DFT results

formula & symmetry & case & method & remark & result & experiment \\
\hline
tetragonal Li2 Mn1 Se4 Si1 & I-42m & +2.25% (001) biaxial strain, out-of-plane dimension fixed & HSE06 & - & net spin moment 0.62 μB/atom & - \\
trigonal Cu3 Ga2 & P-3m1 & - & PET-MAD-S 1.6 (machine-learned potential) & - & C44 43.20 GPa; Poisson's ratio (Voigt–Reuss–Hill average) 0.345; v_L (polycrystal) 4.552 km/s; transverse acoustic velocity v_T in polycrystalline form 2.214 km/s; Debye temperature from elastic constants 307.4 K & - \\
monoclinic Be1 Pb3 S1 Se3 & Cm & - & MACE-MPA-0 (machine-learned potential) & - & formation enthalpy -0.50 eV per atom & - \\
orthorhombic Ba1 Mn2 N1 P1 & Cmcm & at p = 2.5 GPa & PBEsol & not the ground state & lattice constant a 4.049 angstrom; unit-cell parameter b 10.56 angstrom; c-axis lattice parameter 6.660 angstrom; mass per unit volume 6.813 g/cc; average nearest-neighbor distance 2.088 angstrom; smallest first-neighbour distance of nitrogen 1.798 angstrom & - \\
orthorhombic Cl4 Na2 Sn1 & Cmmm & - & PBEsol & - & transverse acoustic velocity v_T in polycrystalline form 1.776 km/s; Debye temperature from elastic constants 197.4 K & - \\
hexagonal Al3 Cu1 Ni1 Pd1 Zr3 & P-6 & - & EAM (force field) & doubtful: it relaxed to a cell whose proportions differ from the given one's by over 8% & minimum optical phonon frequency ω_min at the Γ point (imaginary modes negative) 86.06 cm-1 & - \\
monoclinic Bi2 Ir1 & C2/m & - & r2SCAN & - & B_0 43 GPa & - \\
monoclinic Bi4 Li1 Nb3 O14 & C2/c & - & r2SCAN & - & lattice constant a 13.08 angstrom; unit-cell parameter b 7.698 angstrom; c-axis lattice parameter 12.19 angstrom; mass per unit volume 7.438 g/cc; average nearest-neighbor distance 1.988 angstrom; conventional unit cell angle β 101.7 degrees & a = 13.035, b = 7.647, c = 12.217 Å (diffraction, on the paper's own axes) \\
monoclinic Bi1 Sb1 Te3 & C2/m & - & SCAN & doubtful: it includes the strain energy of another functional's geometry & formation enthalpy -0.06 eV per atom & - \\
tetragonal Co1 Pd1 Pt2 & P4/mmm & 90° spiral spin structure & LDA & - & computed bandgap 0.00 eV & - \\
tetragonal In4 Mn1 Ni5 & P4/mmm & - & mBEEF & doubtful: it includes the strain energy of another functional's geometry & formation enthalpy -0.15 eV per atom & - \\
tetragonal calcium zirconium trioxide & P4/mbm & - & PBEsol & - & polycrystalline shear modulus in the Voigt-Reuss-Hill approximation 93.67 GPa; isotropic Young's modulus in the Voigt–Reuss–Hill (VRH) scheme 234.9 GPa; C11 236.3 GPa; C12 108.9 GPa; C13 91.13 GPa & CaZrO3 (Pnma): Young's modulus = 180 GPa (ceramic) \\